## PbO2 in I41/amd
HSE06 results
calculated Eg (direct): 1.340 eV

## AlN in F-43m, -1% uniaxial strain along [111]
r2SCAN results
lattice parameter a: 4.357 Å
theoretical density: 3.292 g/cm^3
average nearest-neighbor distance ⟨dNN⟩: 1.880 Å
minimum distance from Al to its nearest neighbors: 1.880 Å
distance from Al to its farthest first-shell neighbor: 1.889 Å
mean lateral strain ε_lat: 0.148 %
experiment: unstrained AlN (2H, P63mc): density = 3.26 g/cm³; unstrained AlN (zincblende, F-43m): a = 4.37 Å

## HgMg3SeTe3 in Amm2
PBEsol results
E_f: -0.7 eV/atom

## SnZrBa2O6 in Fm-3m
r2SCAN results
calculated energy gap: 4.8 eV
experiment: BaZr0.5Sn0.5O3 (alloy, Pm-3m): band gap = 4.2 eV (UV-vis diffuse reflectance at room temperature)

## AlYScMg in F-43m
PET-OMAD-S (machine-learned potential) results
incompressibility: 55 GPa

## CrB in Cmcm
PBEsol results
lowest optical-branch frequency at the BZ center (negative for an imaginary mode): 286.1 cm^-1

## Li2AuHf in F-43m
HSE06 results
volume: 17 Å³/atom

## Al4N3P in Pm
r2SCANh results
calculated Eg (direct): 1.619 eV